Simulation summary

InFe6Ge (P4/mmm) by MACE-MPA-0 (machine-learned potential) => elastic stiffness constant C44 105.1 GPa, Hill-averaged Poisson ratio 0.344, speed of sound (longitudinal, polycrystalline) 5.257 km s⁻¹, shear sound speed (polycrystalline) 2.561 km s⁻¹, Debye temperature (elastic) 363.7 K
GeTe (P63/mmc) by DFT (PBEsol) => elastic stiffness constant C13 44.15 GPa, elastic stiffness constant C33 94.58 GPa, elastic stiffness constant C44 48.83 GPa, Hill-averaged Poisson ratio 0.271, speed of sound (longitudinal, polycrystalline) 3.771 km s⁻¹, shear sound speed (polycrystalline) 2.115 km s⁻¹; vs measured: GeTe (R3m): Poisson's ratio 0.27 (resonant ultrasound spectroscopy at room temperature), longitudinal speed of sound 3437 m/s, transverse speed of sound 1.8 km/s (polycrystal, resonant ultrasound spectroscopy)
Sn2AuCo (P-3m1) by r2SCAN meta-GGA => volumetric mass density 10.62 g/cm³, nearest-neighbor distance averaged over all atoms 2.618 angstrom, a-axis length 4.090 angstrom, unit-cell parameter c 5.328 angstrom, ⟨d_NN⟩ (Au site, 8-fold coordination) 2.792 angstrom
anti-CdI2-type CW2 by AM05 => density of states within about 0.2 eV of the Fermi energy 0.454 states/eV per atom, average band velocity magnitude at E_F 7.028 10⁵ m/s
Mg2GeSiO6 (Cc) by DFT (PBEsol) (remark: without LO-TO splitting) => ω_max(Γ) 1007 1/cm
ZnCaO2 (Pmmn), -2.4% (001) biaxial strain by rigid-ion Morse (force field) => atomic volume 11.0 Å^3/atom
PtIrTi6 (Pm-3) by r2SCAN meta-GGA => volumetric mass density 8.886 g/cm³, nearest-neighbor distance averaged over all atoms 2.577 angstrom, a-axis length 5.014 angstrom, ⟨d_NN⟩ (Pt site, 12-fold coordination) 2.804 angstrom
PtRu3Zr2Si2Ge (Amm2) by HSE06 hybrid DFT => formation energy per atom -0.87 eV/atom